DFT results

HSE06@PBE gives a two-dimensional crystal of ordered Sn₀.₅Ge₀.₅BrI (P2/m, monoclinic) (1-layer-thick film) an E_vac − E_CBM of 3.9 eV. r²SCAN gives sulvanite-type copper tantalum sulfide (P4̄3m, cubic) a lattice constant a of 5.495 Å, a calculated density of 5.001 g/cm^3, an average nearest-neighbour interatomic distance of 2.325 Å and a mean separation ⟨d⟩ between sulfur and its 4 closest neighbors of 2.344 Å. As measured, it has a = 5.514 Å (powder). HSE06@PBE gives cesium dichloroiodate(112̄0) (R3̄m, rhombohedral) (15.0 Å thick film) a computed Eg^dir of 3.437 eV. optB88-vdW predicts that a (001)-oriented film of AlPt₂Mg (roughly 10 angstroms thick, using the ordered phase's crystallographic axes) has a workfunction of 3.8 eV.